Calculated properties

B2 CoGa was studied in HSE06, where its volume equals 11 Å³/atom. Experiment gives it a volume of 11.92 Å³/atom (diffraction). zirconium tungsten sulfide (ZrWS$_{4}$) [No. 187] was studied in r²SCAN+D3(BJ), where its formation energy equals -1.2 eV/atom. Within r2SCAN, ordered Hf$_{1.25}$Zr$_{0.75}$O [No. 8] is found to have a density of states within about 0.4 eV of the Fermi level of 0.368 states/eV per atom, a highest zone-centre vibration of the computed cell of 452.4 cm⁻¹ and an energy of mixing from Zr2O and Hf2O in the Pnnm structure of 2.639 meV/atom. Within r2SCAN, rubidium magnesium gold selenide (RbMgAuSe$_{2}$) [No. 13] (remark: without LO-TO splitting) is found to have a highest zone-center phonon frequency of 332 cm-1.